DFT results

Au2CdGeTe4 (I-42m); DFT-PBEsol (remark: without LO-TO splitting); highest zone-center phonon frequency 205 cm⁻¹
Ti2VSi2 (P4/mbm), -0.5% uniaxial strain along [110]; DFT (r2SCAN); density of states within about 0.2 eV of the Fermi level 0.487 states/eV per atom; energy relative to the unstrained cell 0.299 meV/atom; uniaxial stress, positive in tension -1.431 GPa
rhombohedral AlLaO$_{3}$ (R$\bar{3}$c), -1.2% uniaxial strain along [1-100]; r²SCAN50+SOC; calculated band gap 8.41 eV [expt.: unstrained AlLaO3 (R-3c): band gap = 5.6 eV (single crystal, optical measurement)]
Au2AgAl (P4/mmm); DFT-PBEsol; resistivity times mean free path, ρλ (mean over directions) 9.914 10⁻¹⁶ Ω m²; resistivity times mean free path, ρλ (in the basal plane) 9.243 10⁻¹⁶ Ω m²; resistivity times mean free path, ρλ (along c) 11.60 10⁻¹⁶ Ω m²; Poisson's ratio (Hill average) 0.402
monoclinic BaBiO$_{6}$PbTa (Cm); DFT (LDA) (remark: doubtful); mean electron effective mass 0.61 electron masses
Cd3MgSe4 (R3m); DFT (r2SCAN) (remark: without LO-TO splitting); highest zone-center phonon frequency 297 cm⁻¹
trigonal Ga$_{2}$In$_{2}$PSb$_{3}$ (P3m1), +1.6% uniaxial strain along [0001], other dimensions held; PET-OMAD-S (machine-learned potential) (remark: without LO-TO splitting); highest zone-center phonon frequency 293 cm⁻¹
tetragonal IK$_{2}$N$_{3}$ (P4/mbm); SevenNet-l3i5 (machine-learned potential); bulk modulus 17 GPa